Computed values

Q: What does DFT-PBE give for WO3 (space group Pnma)?
A: The calculated band gap is 1.64 eV.
In the lab, WO3 (P21/c) shows a band gap of 2.8 eV (n-type).

Task: estimate the DFT (r2SCAN) result for neodymium cuprate (space group Cmce) (remark: 4f levels left out).
Answer: calculated band gap 0.90 eV

Q: What does r2SCAN+rVV10 give for BePt2SiTi2 (space group P21/m)?
A: The calculated band gap is 0.00 eV.

Q: What does DFT (r2SCAN) give for CuGe2NiSr (space group I-4m2)?
A: The calculated band gap is 0.00 eV.

Task: estimate the hybrid DFT (HSE06) result for ScWO4 (space group C2/m).
Answer: calculated band gap 1.94 eV

Task: estimate the DFT (r2SCAN) result for AcLiO6Tc2 (space group R-3).
Answer: calculated band gap 1.43 eV

Task: estimate the r2SCAN+U result for lithium nickel oxide (space group I41/a).
Answer: calculated band gap 0.49 eV
As measured, LiNiO2 (R-3m) has a band gap of 0.4 eV (powder).

Task: estimate the hybrid DFT (HSE06) result for Ba2InHO3 (space group Immm).
Answer: calculated band gap 4.15 eV

Task: estimate the DFT-PBE result for BeFe4P (space group I422).
Answer: calculated band gap 0.00 eV

Q: What does r2SCAN+rVV10 give for Ge3Mn5Ni8 (space group Pm-3m)?
A: The calculated band gap is 0.00 eV.

Q: What does DFT-PBE give for CaRhTe (space group P63/mmc)?
A: The calculated band gap is 0.00 eV.

Task: estimate the hybrid DFT (HSE06) result for As2Hg (space group P-3m1).
Answer: calculated band gap 0.62 eV

Task: estimate the hybrid DFT (HSE06) result for Ba18Dy7Ga5O36 (space group P321) (remark: 4f levels left out).
Answer: calculated band gap 4.65 eV

Q: What does DFT (r2SCAN) give for CoMnO5Sr2 (space group Ima2)?
A: The calculated band gap is 0.52 eV.

Q: What does HSEsol give for Cu2P4Sr (space group I4/mmm)?
A: The calculated band gap is 0.00 eV.

Q: What does r2SCAN+rVV10 give for Br11Hg5Tl (space group C2/m)?
A: The calculated band gap is 2.54 eV.

Q: What does r2SCAN+rVV10 give for AgScTe2 (space group P3m1)?
A: The calculated band gap is 0.73 eV.

Q: What does hybrid DFT (HSE06) give for cotunnite-type magnesium hydride?
A: The calculated band gap is 2.78 eV.

Q: What does hybrid DFT (HSE06) give for O9Pr4Ra3 (space group R3) (remark: 4f levels left out)?
A: The calculated band gap is 4.23 eV.

Task: estimate the hybrid DFT (HSE06) result for cadmium indium selenide (space group I-42m).
Answer: calculated band gap 1.66 eV
In the lab, CdIn2Se4 (P-42m) shows a band gap of 1.55 eV (photocurrent spectral response in a photoelectrochemical cell).

Task: estimate the DFT-PBE result for LaRbSe4 (space group P4/nbm).
Answer: calculated band gap 0.81 eV

Q: What does DFT (r2SCAN) give for RuSb2Te (space group P-1)?
A: The calculated band gap is 0.29 eV.
Experiment gives RuSb2Te (skutterudite, Im-3) a band gap of 1.2 eV.

Q: What does hybrid DFT (HSE06) give for γ-silver iodide?
A: The calculated band gap is 2.50 eV.
As measured, it has a band gap of 2.91 eV (γ (zincblende), liquid-helium temperature where available).

Task: estimate the hybrid DFT (HSE06) result for Ca2GeHg (space group Fm-3m).
Answer: calculated band gap 0.05 eV